* CaCo<sub>2</sub>Si<sub>2</sub> (space group I4/mmm), under biaxial strain of +1.2% in the (001) plane: LDA cell volume per atom 14.4 Å³ per atom
* KSrI3 (space group Cmcm): r2SCAN+rVV10+SOC cell volume per atom 42.7 Å³ per atom
* HfRuSb (space group F-43m): HSEsol cell volume per atom 20.1 Å³ per atom
* CaMgAu2 (space group P4/mmm): HSE cell volume per atom 21.0 Å³ per atom
* Li2Mg2TlGaO6 (space group C2), -0.75% biaxial strain in the (001) plane: GGA-PBEsol cell volume per atom 9.8 Å³ per atom
* AgIn<sub>3</sub>As<sub>2</sub>S<sub>2</sub> (space group P-4m2), at p = 1.5 GPa: GGA-PBEsol cell volume per atom 25.4 Å³ per atom
* Mg3GaN (space group Pm-3m): r2SCAN+rVV10 cell volume per atom 15.4 Å³ per atom
* ZnCdOS (space group Cc): r2SCAN+D3(BJ) cell volume per atom 17.3 Å³ per atom
* MgCdZn<sub>2</sub>S<sub>4</sub> (space group R3m): r2SCAN+D3(BJ) cell volume per atom 21.4 Å³ per atom
* NaBa4CuC2O10 (space group I-42m): PET-OMAD-S (machine-learned potential) cell volume per atom 14.4 Å³ per atom
* Y<sub>4</sub>AsBiSb<sub>2</sub> (space group Cmmm), under biaxial strain of -2.4% in the (001) plane: optB88-vdW cell volume per atom 28.3 Å³ per atom
* MgCuPtZn<sub>3</sub> (space group Amm2): HSE cell volume per atom 15.9 Å³ per atom
* NiC<sub>2</sub>N<sub>2</sub>SeS (space group Cm), [010] axis strained uniaxially by -1.5%: r2SCAN+rVV10 cell volume per atom 16.3 Å³ per atom
* MgPbSn<sub>2</sub>Te<sub>4</sub> (space group P2/m), under biaxial strain of +1.5% in the (001) plane: r²SCAN cell volume per atom 32.2 Å³ per atom
* Sn<sub>2</sub>TiO<sub>4</sub> (space group P-3m1): optB86b-vdW cell volume per atom 16.9 Å³ per atom
* La<sub>2</sub>PtAu (space group Amm2): BEEF-vdW cell volume per atom 27.4 Å³ per atom
* Ba3Ca (space group Cmmm): LDA cell volume per atom 49.2 Å³ per atom
* KBiTe<sub>2</sub> (space group R3m), at p = 3 GPa: optB88-vdW cell volume per atom 34.7 Å³ per atom
* AgGaAl<sub>5</sub> (space group P4/mmm): MACE-MPA-0 (machine-learned potential) cell volume per atom 18.0 Å³ per atom
* Sn<sub>2</sub>GeSi (space group Cm): mBEEF cell volume per atom 21.9 Å³ per atom
* Zr<sub>2</sub>InMg (space group P4/mmm): BLYP cell volume per atom 23.1 Å³ per atom
* ScHBrI (space group R3m): LDA cell volume per atom 20.1 Å³ per atom
* ZrTiBr8 (space group P2): MACE-MPA-0+D3(BJ) (machine-learned potential) cell volume per atom 30.8 Å³ per atom
* indium monosulfide (InS) (space group Pnnm): r2SCAN50 cell volume per atom 24.7 Å³ per atom [experiment: volume = 23.29 Å³/atom (diffraction)]